{"compound": "Al₄SnGeSi₂O₁₄", "space_group": "#8", "method": "MACE-MPA-0 (machine-learned potential)", "remark": "doubtful: the cell and its end members may not have kept one structure", "enthalpy of mixing ΔH_mix from the Cm end members Al₂GeSiO₇ and Al₂SnSiO₇ [meV per atom]": 9.901}
{"compound": "BaSrZr₂O₆", "space_group": "#44", "system": "Cl_O (site 2 of 3), doped with 8.33% chlorine", "method": "PBEsol", "lattice constant a [Å]": 5.857, "cell parameter along the b axis [Å]": 8.670, "c-axis length [Å]": 5.889, "average of the 2 shortest interatomic distances from the doping site [Å]": 2.492, "ΔV_atom/V_atom [%]": 5.428}
{"compound": "SnGeO₄", "space_group": "#3", "method": "PBEsol+D3(BJ)", "remark": "doubtful: it includes the strain energy of another functional's geometry", "formation energy [eV/atom]": -1.56}
{"compound": "Li₂SiO₃", "space_group": "#36", "lab value": "volume = 9.83 Å³/atom (298 K, diffraction)", "method": "PBEsol", "cell volume per atom [Å3/atom]": 9.8}
{"compound": "Cd₂PI", "space_group": "#156", "system": "Va_Cd⁰ (4-fold site), periodic cell with 36 atoms", "method": "LDA", "remark": "doubtful: the moment doesn't fit the electron count, so bands are partly filled on this k-mesh", "net μ_spin per cell [μ_B]": 0.998, "maximum local spin moment [μ_B]": 0.349}
{"compound": "Pt10Tl2AsP", "space_group": "Pmmm", "method": "PET-OMat-S (machine-learned potential)", "formation energy [eV/atom]": -0.19}
{"compound": "orthorhombic GeS", "lab value": "volume = 20.48 Å³/atom (diffraction)", "method": "rev-vdW-DF2", "cell volume per atom [Å3/atom]": 20.9}
{"compound": "CsCl-type HfRu (110)", "system": "11.4 Å thick film", "method": "PBEsol", "work function φ [eV]": 4.44}